Computed values

NiFeP in P$\bar{6}$2m was studied in r2SCAN, where its lattice constant a equals 5.801 Å, its lattice constant c equals 3.426 Å, its density equals 7.261 g/cm³ and its mean distance to the nearest neighbour equals 2.258 Å. Within r2SCAN, hexagonal Mn$_3$Ge (-2.25% uniaxial strain parallel to [0001]) is found to have a lattice constant a of 5.474 Å, a lattice constant c of 4.285 Å, a density of 7.093 g/cm³, a mean distance to the nearest neighbour of 2.649 Å, a shortest distance from Mn to its first shell of neighbours of 2.649 Å and a longest distance from Mn to its first shell of neighbours of 2.774 Å. Experiment gives unstrained Mn3Ge (D0_19, P63/mmc) a = 5.347 Å (composition Mn3.4Ge). Within r2SCAN, Y3Co2Ga in P4/mmm is found to have a lattice constant a of 3.450 Å, a lattice constant c of 10.50 Å, a density of 6.037 g/cm³, a mean distance to the nearest neighbour of 2.961 Å, a shortest distance from Y to its first shell of neighbours of 2.918 Å and a longest distance from Y to its first shell of neighbours of 3.450 Å. Within HSE06, ordered CuIn$_{0.5}$Al$_{0.5}$Se$_{1.5}$S$_{0.5}$ in P1 is found to have a lattice constant a of 5.663 Å, a lattice constant b of 5.657 Å, a lattice constant c of 6.877 Å, a density of 4.962 g/cm³ and a mean distance to the nearest neighbour of 2.364 Å. Within r2SCAN, VNiSb in F-43m (at 2.5 GPa) is found to have a lattice constant a of 5.830 Å, a density of 7.756 g/cm³, a mean distance to the nearest neighbour of 2.525 Å and a mean distance from the Ni site to its 8 nearest neighbours of 2.525 Å. Measurements on VNiSb (half-Heusler, F-43m) at ambient pressure find a = 5.78 Å. YCaC$_4$ in Cmmm was studied in r2SCAN, where its lattice constant a equals 5.284 Å, its lattice constant b equals 6.259 Å, its lattice constant c equals 5.281 Å, its density equals 3.366 g/cm³, its mean distance to the nearest neighbour equals 1.679 Å and its shortest distance from Y to its first shell of neighbours equals 2.490 Å. Within HSE06, beta-platinum dioxide in Pnnm (-4.5% uniaxial strain parallel to [001]) is found to have a lattice constant a of 4.609 Å, a lattice constant b of 4.552 Å, a lattice constant c of 2.982 Å, a density of 12.05 g/cm³, a mean distance to the nearest neighbour of 1.980 Å and a shortest distance from O to its first shell of neighbours of 1.980 Å. Measurements on PtO2 (Pnnm) find a = 4.484, b = 4.539, c = 3.136 Å (experimental value quoted from Range et al. 1987, on the paper's own axes). Measurements on unstrained PtO2 (phase not stated) find a density of 10200 kg/m³ (298 K). Within HSE06, copper indium telluride (CuInTe$_2$) in I$\bar{4}$2d is found to have a lattice constant a of 6.250 Å, a lattice constant c of 12.53 Å, a density of 5.885 g/cm³, a mean distance to the nearest neighbour of 2.662 Å and a mean distance from Cu to its 4 nearest neighbours of 2.612 Å. When CuInTe2 (I-42d) is measured, a = 6.179, c = 12.36 Å (tetragonal) and the density is 6.1 g/cm³ (chalcopyrite). Within r2SCAN, Sn$_2$HfGeO$_8$ in Cmm2 is found to have a lattice constant a of 6.621 Å, a lattice constant b of 6.662 Å, a lattice constant c of 6.256 Å, a density of 7.420 g/cm³ and a mean distance to the nearest neighbour of 1.968 Å. Within r2SCAN, GaYF$_6$ in Fm$\bar{3}$m is found to have a lattice constant a of 8.111 Å, a density of 3.393 g/cm³, a mean distance to the nearest neighbour of 1.921 Å, a shortest distance from Y to its first shell of neighbours of 2.170 Å and a longest distance from Y to its first shell of neighbours of 2.170 Å. Within r2SCAN, Sr2HgO2Cl2 in C2/m (+1% biaxial strain in the (001) plane) (remark: doubtful: two programs disagree under PBEsol) is found to have a lattice constant a of 12.03 Å, a shortest distance from Hg to its first shell of neighbours of 1.991 Å and a longest distance from Hg to its first shell of neighbours of 1.991 Å. TlLi$_2$I$_3$ in P$\bar{4}$m2 (at 2 gigapascals) was studied in r2SCAN, where its lattice constant a equals 4.228 Å, its lattice constant c equals 10.60 Å, its density equals 5.250 g/cm³, its mean distance to the nearest neighbour equals 2.831 Å, its shortest distance from I to its first shell of neighbours equals 2.665 Å and its longest distance from I to its first shell of neighbours equals 2.696 Å. Ge$_4$RuP$_4$ in P1 (-1.5% (001) biaxial strain) was studied in HSE06, where its lattice constant a equals 4.990 Å, its lattice constant b equals 5.679 Å, its lattice constant c equals 6.357 Å, its density equals 5.391 g/cm³, its mean distance to the nearest neighbour equals 2.322 Å and its shortest distance from P to its first shell of neighbours equals 2.283 Å. Within r2SCAN+rVV10, ScGeSe$_3$ in Cmc2$_1$ (+1% (010) biaxial strain) is found to have a lattice constant a of 3.816 Å, a lattice constant b of 18.76 Å, a lattice constant c of 6.766 Å, a density of 4.861 g/cm³, a mean distance to the nearest neighbour of 2.571 Å and a shortest distance from Se to its first shell of neighbours of 2.483 Å. InCdTi$_{10}$ in C2/m (-2% uniaxial strain parallel to [100]) was studied in r2SCAN, where its lattice constant a equals 8.191 Å, its lattice constant b equals 8.339 Å, its lattice constant c equals 6.539 Å, its density equals 5.526 g/cm³, its mean distance to the nearest neighbour equals 2.862 Å and its shortest distance from Cd to its first shell of neighbours equals 2.922 Å. V$_2$B$_3$ in Cmcm was studied in r2SCAN, where its lattice constant a equals 3.022 Å, its lattice constant b equals 18.34 Å, its lattice constant c equals 2.970 Å, its density equals 5.421 g/cm³, its mean distance to the nearest neighbour equals 1.938 Å and its shortest distance from V to its first shell of neighbours equals 2.202 Å. When it is measured, a = 3.06, b = 18.429, c = 2.984 Å (diffraction, on the paper's own axes). Within r2SCAN, Pb2CdSn2S5 in R-3m (+1.5% biaxial strain in the (0001) plane) is found to have a lattice constant a of 4.175 Å, a lattice constant c of 49.39 Å, a density of 6.177 g/cm³, a mean distance to the nearest neighbour of 2.900 Å, a shortest distance from Sn to its first shell of neighbours of 2.913 Å and a longest distance from Sn to its first shell of neighbours of 2.926 Å. Al$_5$Hf in Cmmm (-1% uniaxial strain parallel to [001]) was studied in r2SCAN, where its lattice constant a equals 4.037 Å, its lattice constant b equals 12.63 Å, its lattice constant c equals 3.911 Å, its density equals 5.218 g/cm³, its mean distance to the nearest neighbour equals 2.811 Å and its shortest distance from Hf to its first shell of neighbours equals 2.811 Å. SrLaAgSn in F-43m was studied in r2SCAN, where its lattice constant a equals 7.860 Å, its density equals 6.198 g/cm³ and its mean distance to the nearest neighbour equals 3.403 Å. GaBNP in P3m1 (-2.4% (0001) biaxial strain) was studied in PBEsol, where its lattice constant a equals 3.102 Å, its lattice constant c equals 5.380 Å, its density equals 4.647 g/cm³, its mean distance to the nearest neighbour equals 1.754 Å, its shortest distance from N to its first shell of neighbours equals 1.572 Å and its longest distance from N to its first shell of neighbours equals 1.572 Å. Within r2SCAN, Sn$_3$CdZnO$_8$ in Cm is found to have a lattice constant a of 10.27 Å, a lattice constant b of 6.234 Å, a lattice constant c of 5.412 Å, a density of 6.490 g/cm³, a mean distance to the nearest neighbour of 2.049 Å and a β of the conventional cell of 102.0 °. Within r2SCAN, Ir$_2$CaGe$_2$ in Fmmm is found to have a lattice constant a of 5.881 Å, a lattice constant b of 5.880 Å, a lattice constant c of 10.37 Å, a density of 10.55 g/cm³, a mean distance to the nearest neighbour of 2.602 Å and a mean distance from Ca to its 16 nearest neighbours of 3.269 Å. As2Se3 in C2/m (-3% uniaxial strain along [100]) was studied in r2SCAN+D3(BJ), where its lattice constant a equals 13.22 Å, its lattice constant b equals 3.739 Å, its lattice constant c equals 9.531 Å, its density equals 5.474 g/cm³, its mean distance to the nearest neighbour equals 2.484 Å and its shortest distance from As to its first shell of neighbours equals 2.414 Å. As measured, As2Se3 (C2/m) has a = 13.37, b = 3.73, c = 9.31 Å (powder, diffraction, on the paper's own axes). As measured, unstrained As2Se3 (amorphous) has a density of 4.62 g/cm³ (290 K). Within r2SCAN, scheelite-type yttrium orthovanadate (+2% uniaxial strain parallel to [001]) is found to have a lattice constant a of 5.002 Å, a lattice constant c of 11.43 Å, a density of 4.736 g/cm³, a mean distance to the nearest neighbour of 1.826 Å, a shortest distance from V to its first shell of neighbours of 1.722 Å and a longest distance from V to its first shell of neighbours of 1.722 Å. Measurements on unstrained YVO4 (I41/a) find a = 5.04, c = 11.24 Å (powder, X-ray diffraction). Measurements on unstrained YVO4 (I41/amd) find a density of 4.22 g/cm³ (298 K).